MgCdNi4O8 in #119 by PET-OMat-S (machine-learned potential) → B0 129 GPa
KBaFeO3 in #64 by PBE+U → magnetic moment 0.00 Bohr magnetons per atom
NaSrIn3P4 in #215 by DFT (PBE) → B0 44 GPa
CsNaF2 in P4/mmm by DFT-LDA → formation energy per atom -2.63 eV per atom
Ga3PAs2 in #25, +3% (100) biaxial strain by DFT (PBEsol) → distance from P to its farthest first-shell neighbor 2.426 Å, perpendicular strain ε⊥ along the (100) normal -1.363 %
Y2Ti2O5S2 in I4/mmm, at 4 GPa by HSE06 hybrid DFT → theoretical energy gap 1.95 eV; vs expt.: Y2Ti2O5S2 (Ruddlesden-Popper type layered perovskite, tetragonal, I4/mmm) at ambient pressure: band gap 1.9 eV (powder, UV-vis diffuse reflectance spectroscopy)
TiSn2S6, nanosheet by DFT (PBE) → formation energy per atom -0.65 eV per atom
α-Ti in #194 by r2SCAN meta-GGA → density of states within about 0.2 eV of the Fermi energy 0.871 states/eV per atom, average Fermi velocity 3.240 10⁵ m/s
CaHgP in #189 by DFT (PBEsol) → formation energy per atom -0.61 eV per atom
Fe2CoPt in #160 by DFT (PBE) → density of states within about 0.2 eV of the Fermi energy 0.901 states/eV per atom, average Fermi velocity 3.028 10⁵ m/s, spin polarisation in the vicinity of the Fermi level -60.60 %, largest atomic spin magnetic moment 2.814 Bohr magnetons
InGaN2 in #156 by DFT (PBEsol) (remark: doubtful: the gap is so narrow that the bands may be crossed or inverted) → theoretical energy gap 0.09 eV; vs expt.: In0.5Ga0.5N (alloy, wurtzite, P63mc): band gap 1.75 eV (film, 295 K, optical absorption)
Ta2NbWO8 in #44 by PET-MAD-S 1.6 (machine-learned potential) → B0 249 GPa
InGaS2 in #187, (0001)-plane biaxial strain: +2.25%, cell clamped out of plane by DFT-LDA → strain energy Es 8.640 meV atom⁻¹, direction-averaged in-plane stress σip (positive for tension) 2.601 GPa
V2SeS in #187 by PET-OMat-S (machine-learned potential) → lowest optical-branch frequency at the BZ center (negative for an imaginary mode) 194.9 cm-1
In3Sn2 in #69 by DFT-LDA → mean atomic volume 25.6 Å³ per atom
LaYAl2O6 in #44 by r2SCAN meta-GGA → electron effective mass 0.78 m_0